DFT results

Within HSE06@PBE, a neutral Se vacancy (site 4 of 6) in WMo3S2Se6 in P3m1 (36-atom cell) is found to have a computed widest gap near the Fermi level of 0.846 eV and a computed gap between filled and empty levels of 0.846 eV. Within LDA, a neutral vacancy on the W sublattice (V_W) in WTaTe₄ in P-6m2 (24-atom cell, from the pure elements) (remark: doubtful: it includes the strain energy of another functional's geometry) is found to have a defect formation energy of 2.26 eV. Within PBEsol, the (110) surface of CoCuAl in F-43m (5.8 Å film) is found to have a density of states within about 0.2 eV of the Fermi level of 1.258 states/eV per atom. the PtPdTe₄(010) surface in P2₁/c (9.9 Å film) was studied in HSE06, where its work function equals 4.68 eV. Within PBE, the C49 TiSi₂(110) surface in Cmcm (10.3 Å film) is found to have a work function of 3.37 eV. Experiment gives TiSi2 (Fddd) a work function of 4.53 eV (photoemission in ultrahigh vacuum). Within WC, Cs₅Rb₆NaO₁₂ in Pmm2 (remark: doubtful: it includes the strain energy of another functional's geometry) is found to have an energy of mixing from CsRbO2 and RbNaO2 in the Pmmn structure of 13.72 meV/atom. Within PW91, a sheet of SnGeSe4 is found to have an ionization potential of 5.88 eV. Within AM05, Zr₂SnGeSi₂N₈ in Pm (remark: doubtful: it includes the strain energy of another functional's geometry) is found to have an energy of mixing from Sn3GeSi2N8 and Zr3GeSi2N8 in the Pm structure of -2.166 meV/atom. Within optB86b-vdW, the α-Ga₂O₃(0001) surface (4.5 Å film) is found to have an ionization potential of 6.37 eV. In on the Cd site (In_Cd) (site 1 of 2) in MgCdZn₂O₄ in Pm (1 in 4) was studied in LDA, where its lattice constant a equals 5.292 Å, its lattice constant b equals 3.285 Å, its lattice constant c equals 11.48 Å, its mean distance from the doped site to its 4 nearest neighbours equals 2.075 Å and its change in volume per atom equals 0.340 %. A neutral Sb interstitial in MnSb2Se4 in P-1 (28-atom cell, from the pure elements) was studied in optB86b-vdW (remark: not the ground state; doubtful: it includes the strain energy of another functional's geometry), where its defect formation energy equals 1.31 eV. Within PBEsol, L12 Fe₃Pt is found to have an energy of formation of -0.04 eV per atom. TaWN₂ in P-6m2 was studied in PBE, where its density of states within about 0.4 eV of the Fermi level equals 0.392 states/eV per atom. the AlBN₂(11-20) surface in P3m1 (10.0 Å film) was studied in r2SCAN, where its electron affinity equals 2.17 eV. Hf on the Ti site (Hf_Ti) in tetragonal SrTiO₃ in I4/mcm (1 in 8) was studied in PET-OMat-S (machine-learned potential), where its substitution energy equals -1.14 eV. the Ti₂GeSi₃(110) surface in C222₁ (11.9 Å film) was studied in PBEsol, where its mean distance to the nearest neighbour equals 2.519 Å, its distance between the film's outermost nuclei equals 10.95 Å and its shortest distance between two atoms equals 2.475 Å. Within PBEsol, a neutral interstitial O atom (Oᵢ) in delta-WN (36-atom cell) is found to have a largest shift of a host atom of 0.531 Å. Within PBE, Zn₃Pb in Pm-3m is found to have an energy of formation of 0.20 eV per atom. Within PBEsol0, LiH in Fm-3m is found to have a computed widest gap near the Fermi level of 4.550 eV and a computed gap between filled and empty levels of 4.550 eV. Within PBE, the AlSb(100) surface in I-4m2 (5.5 Å film) is found to have a density of states within about 0.2 eV of the Fermi level of 0.315 states/eV per atom. GaAl₂As₃ in P3m1 was studied in PBEsol, where its computed band gap equals 1.07 eV. I substituting for Te (site 2 of 3) in a sheet of Bi2Sb2Se3Te3 (1 in 6) was studied in HSEsol, where its computed widest gap near the Fermi level equals 0.852 eV and its computed gap between filled and empty levels equals 0.000 eV. Within PBE, the TaRuN(100) surface in P4/nmm (6.0 Å film) is found to have a surface energy of 2.59 J/m². Within MACE-MPA-0 (machine-learned potential), WC-type TaC is found to have a highest zone-centre vibration of the computed cell of 516.2 cm⁻¹. Cd₂SeS in P-4m2 was studied in PBE0@PBE, where its computed band gap equals 2.35 eV. Within optB88-vdW, HfZrTaSe6 in Cm is found to have a density of states within about 0.2 eV of the Fermi level of 0.311 states/eV per atom. Within PET-OMAD-S (machine-learned potential), YInSc₄Al₄N₁₀ in P-1 is found to have an energy of formation of -1.44 eV per atom. Vanadium on the Ti site in ZrTiSi₂ in Pmn2₁ (1 in 8) was studied in PET-OMat-S (machine-learned potential), where its substitution energy equals 0.92 eV. Within SCAN, a neutral Al-on-Sc antisite defect (Al_Sc) in ScAl₃N₄ in Pm-3m (32-atom cell, from the pure elements) (remark: doubtful: it includes the strain energy of another functional's geometry) is found to have a defect formation energy of 0.00 eV. the Mn₂AlB₂ MAB phase(100) surface in Cmmm (8.6 Å film) was studied in PBEsol, where its work function equals 4.62 eV. Within PBE, the NbP(110) surface in I4₁md (8.3 Å film) is found to have a work function of 3.95 eV. Within PBE, the AuCuSn₈(010) surface in C222 (5.9 Å film) is found to have a mean distance to the nearest neighbour of 2.761 Å, a distance between the film's outermost nuclei of 2.768 Å and a shortest distance between two atoms of 2.746 Å.